Computed values

[HSE06@PBE] rutile-type zirconium oxide(100), film 4.9 angstroms in thickness: electron affinity = 2.77 eV [experimental value: ZrO2 (phase not stated): electron affinity 2.07 eV]
[PBE+D3(BJ)] β-GaAlO3 (C2/m), (100) surface, 17.7 Å film: electron affinity = 3.82 eV
[HSE06@PBE] B₂NP(11-20) (P3m1, no. 156), film 7.2 angstroms in thickness: electron affinity = 3.41 eV
[LDA] Cd₂HgSTe₂(010) (Imm2, no. 44), film 8.9 angstroms in thickness: electron affinity = 4.71 eV
[GGA-PBE] ZnBi(001) (Pbca, no. 61), film 4.1 angstroms in thickness: electron affinity = 2.95 eV
[optB88-vdW] α-germanium monoselenide (Pnma, no. 62), two-dimensional (2D) nanosheet, 3 ML: electron affinity = 3.82 eV [experimental value: GeSe (Pnma): electron affinity 4.27 eV (ionisation energy less the band gap)]
[LDA] ordered Sr₀.₅Ca₀.₅H₂(010) (Pmc2₁, no. 26), film 13.9 angstroms in thickness: electron affinity = 1.42 eV
[PW91] InBP₂(11-20) (R3m, no. 160), film 3.7 angstroms in thickness: electron affinity = 4.24 eV
[r²SCAN] rock-salt calcium telluride(001), film 18.9 angstroms in thickness: electron affinity = 2.85 eV [experimental value: CaTe (Fm-3m): electron affinity 3.53 eV (temperature dependence of conductivity and thermionic emission)]
[GGA-PBE] zirconium orthosilicate(100) (I-4m2, no. 119), film 3.8 angstroms in thickness: electron affinity = 3.61 eV
[PBE0@PBE] Sn₃Se₂S₄, Zr_Sn (site 1 of 2) in a sheet, 1-in-12 replacement: electron affinity = 4.93 eV
[rSCAN] lead diiodide (Cmce, no. 64), two-dimensional (2D) nanosheet, 3 ML: electron affinity = 3.77 eV
[PBE0@PBE] cadmium telluride, slab cut parallel to the (10-10) plane, approx. thickness 12 Å, S instead of the outermost Te: electron affinity = 4.08 eV
[SCAN] In₂GaSe₂S, two-dimensional (2D) nanosheet (remark: doubtful): electron affinity = 4.36 eV
[rev-vdW-DF2] beta-vanadia, two-dimensional (2D) nanosheet, layer number N = 1: electron affinity = 7.52 eV [experimental value: V2O5 (Pmmn): electron affinity 6.46 eV]
[r²SCAN] β-Si3N4 (P63/m), (0001) surface, 7.3 Å film: electron affinity = 3.64 eV [experimental value: Si3N4 (amorphous): electron affinity 2.1 eV]